Compound  Symmetry  Functional  Volume per atom [Å3/atom]  experiment
hexagonal sodium monosulfide (Na₂S)  P6₃mc  r2SCAN+rVV10  22.3  Na2S (Fm-3m): volume 23.39 Å³/atom (diffraction)
monoclinic NaAsS₂  P2₁/c  r2SCAN+rVV10  22.7  volume 23.13 Å³/atom (diffraction)